{"formula": "trigonal Cd₂MgF₆", "sg": "P3̄1m", "case": "on the lattice of MgZn2F6", "xc": "HSE", "calculated energy gap [eV]": 6.25}
{"formula": "trigonal MnMgTeO₆", "sg": "P312", "case": "at 2 GPa", "xc": "GGA-PBEsol", "remark": "not the ground state", "net spin moment [μ_B/atom]": 0.33}
{"formula": "trigonal Pt₂ZrVS₈", "sg": "P3m1", "case": "at 0.5 GPa", "xc": "PBEsol+DMFT", "maximum long-time d-shell magnetic moment in the paramagnetic phase [Bohr magnetons]": 1.122, "highest instantaneous on-site magnetic moment of the d electrons [Bohr magnetons]": 1.993, "m*/m_band": 1.938}
{"formula": "trigonal AlBNP", "sg": "P3m1", "xc": "GGA-PBEsol", "ΔHf [eV per atom]": -0.56}
{"formula": "rhombohedral FeCaAs₂O₆", "sg": "R3", "xc": "PBEsol+SOC", "net spin moment [μ_B/atom]": 0.40}
{"formula": "rhombohedral PbInAlMgO₆", "sg": "R3", "xc": "r²SCAN", "ΔHf [eV per atom]": -2.17}
{"formula": "orthorhombic Ti₂WHfSi₄", "sg": "Pmm2", "case": "at 12 GPa", "xc": "r²SCAN", "first-shell Ti bond distance (max.) [Å]": 2.982, "dilatation ΔV/V [%]": -6.685}
{"formula": "trigonal PbCa₂Cl₆", "sg": "P3̄1m", "case": "-1.5% biaxial strain in the (0001) plane", "xc": "PET-OMAD-S+D3(BJ) (machine-learned potential)", "strain energy per atom [meV/atom]": 1.748, "mean in-plane normal stress in the tension-positive convention [GPa]": -0.700}
{"formula": "monoclinic C₅FeO₅", "sg": "C2/c", "xc": "HSE06+D3", "me* [m0]": 3.51}
{"formula": "triclinic C₁₈H₁₀Cl₂O₂S₂", "sg": "P1̄", "case": "at 2 GPa", "xc": "HSE06+D3", "calculated direct gap Eg,dir [eV]": 1.954, "experimental value": "C18H10Cl2O2S2 (P-1) at ambient pressure: optical gap = 2.08 eV (295 K, optical spectroscopy)"}
{"formula": "rhombohedral Mo₂Al₂VC₅", "sg": "R3m", "xc": "SCAN+rVV10", "remark": "doubtful: it includes the strain energy of another functional's geometry", "ΔHf [eV per atom]": 0.04}
{"formula": "orthorhombic Zn₂Ba₃O₅", "sg": "Immm", "xc": "r²SCAN", "remark": "doubtful", "harmonic average of the effective mass of holes over crystal directions [m0]": 1.820}
{"formula": "orthorhombic LaTaO₄ (lanthanum tantalate)", "sg": "Pbca", "xc": "GGA-PBEsol", "volume [Å^3/atom]": 13.7, "experimental value": "volume = 13.66 Å³/atom (diffraction)"}
{"formula": "hexagonal Al₃Pd₂U", "sg": "P6/mmm", "xc": "HISS", "remark": "not the ground state", "calculated energy gap [eV]": 0.00, "experimental value": "band gap = 0 eV (a metal, no gap)"}
{"formula": "LaZnPTe", "sg": "R-3m", "xc": "rev-vdW-DF2", "volume [Å^3/atom]": 27.5}
{"formula": "triclinic H₃Se₂", "sg": "P1", "case": "at 2 GPa", "xc": "rev-vdW-DF2", "volume [Å^3/atom]": 14.5}
{"formula": "Mo4GaTe4Se4", "sg": "F-43m", "case": "+0.75% biaxial strain in the (001) plane", "xc": "r²SCAN", "calculated energy gap [eV]": 0.00}
{"formula": "monoclinic FeRuSr₂O₆", "sg": "C2/m", "case": "-1% uniaxial strain along [100]", "xc": "BEEF-vdW", "remark": "doubtful: the result may owe much to the strain of another method's geometry", "max. atomic spin moment ms [Bohr magnetons]": 3.706}
{"formula": "hexagonal CuNiLaNaAs₂", "sg": "P6̄m2", "case": "-1.6% biaxial strain in the (0001) plane", "xc": "GGA-PBEsol", "volume [Å^3/atom]": 19.5}
{"formula": "sphalerite (zinc sulphide)", "xc": "TM", "volume [Å^3/atom]": 19.3, "experimental value": "volume = 19.78 Å³/atom (diffraction)"}
{"formula": "PdAu5Ga2Bi2", "sg": "P3m1", "xc": "GGA-PBEsol", "ΔHf [eV per atom]": -0.09}
{"formula": "triclinic C₄H₅N₃O₂", "sg": "P1", "case": "at 2 GPa", "xc": "PBEsol+D3(BJ)", "remark": "doubtful", "me* [m0]": 2.77}
{"formula": "rhombohedral WMn₃O₆", "sg": "R3̄", "xc": "GGA-PBEsol", "remark": "not the ground state", "E_onset (α = 10 μm⁻¹) [eV]": 0.943, "RI at 589 nm": 1.788, "RI at 193 nm": 2.041}
{"formula": "AsS", "sg": "P63/mmc", "xc": "PBEsol+D3", "remark": "doubtful: it includes the strain energy of another functional's geometry", "relative energy E_rel (reference: C2/c structure) [meV/atom]": 273.9}